Computed values

compound & symmetry & method & remark & formation enthalpy [eV atom⁻¹] & measured \\
\hline
tetragonal Pt4ScY3 & P4/mmm & r2SCAN+SOC & - & -1.25 & - \\
cubic Pd2TiMg & Fm-3m & SevenNet-0 (machine-learned potential) & - & -0.65 & - \\
MgSc2C & R-3m & vdW-DF & - & -0.48 & - \\
orthorhombic In3AlZn2Zr2 & Fmmm & PET-OMat-S (machine-learned potential) & - & -0.30 & - \\
cubic InNb6Mo & Pm-3 & HSE06 & doubtful: it includes the strain energy of another functional's geometry & -0.06 & - \\
MgNi2Al & P4/mmm & mBEEF & - & -0.52 & - \\
monoclinic MgH4O2I2 & C2/m & r2SCAN+D3(BJ) & - & -1.25 & - \\
cubic CuAgSb & F-43m & r2SCAN & - & 0.24 & - \\
tetragonal GaZr4Hf & P4/mmm & optB88-vdW & doubtful: it includes the strain energy of another functional's geometry & -0.15 & - \\
rhombohedral Zr2Y & R-3m & optPBE-vdW & - & 0.10 & - \\
CaMgGe & P63/mmc & PBEsol & - & -0.52 & - \\
tetragonal VAg2CdS4 & I-4 & OFR2 & doubtful: it includes the strain energy of another functional's geometry & -0.54 & - \\
Ti2In2N & R-3m & PBEsol & - & -0.93 & - \\
ZrAuPb & P-6m2 & PBEsol & - & -0.20 & - \\
GdPdSb & F-43m & HSE06 & - & -1.32 & - \\
monoclinic AlLu2ScO6 & C2/m & PBEsol & - & -3.41 & - \\
hexagonal MoRuTi2N4 & P-6m2 & PBEsol & - & -0.85 & - \\
beta-sodium disulfide & - & LAK & - & -1.08 & formation enthalpy = -398 kJ/mol for Na2S2 (powder, 298.15 K, experimental value quoted from the National Bureau of Standards tables) \\
Mg3Pd3Zn2 & Immm & mBEEF & - & -0.66 & - \\
In2PSb & Cm & HSE06 & - & -0.24 & - \\
Au2Ga2Se3Te & C2 & r2SCAN+D3(BJ) & doubtful: it includes the strain energy of another functional's geometry & -0.34 & - \\
tetragonal ZnPtIrZr & I-4m2 & r2SCAN & - & -0.86 & - \\
monoclinic GaAl2InPSb3 & Cm & PBEsol & - & -0.14 & - \\
Ni3InSi2 & P6/mmm & HSE06 & doubtful: it includes the strain energy of another functional's geometry & -0.43 & - \\
tetragonal CuYOSe & P4/nmm & MACE-MPA-0 (machine-learned potential) & - & -2.00 & - \\
trigonal Ag2Sc3 & P-3m1 & PBEsol & - & -0.07 & - \\
Ag2CuVTe4 & P-42m & WC & doubtful: it includes the strain energy of another functional's geometry & -0.14 & - \\
cubic AuNi4Zr & F-43m & HSE06 & - & -0.36 & - \\
monoclinic AgKPCl6 & C2 & r2SCAN & - & -0.94 & - \\
LiMgP & P63mc & PET-OMat-S (machine-learned potential) & - & -0.69 & - \\
AgHgPSe4 & Pc & PBEsol & - & -0.13 & - \\
rhombohedral Zn3Sc2Ge & R-3m & LDA & - & -0.47 & - \\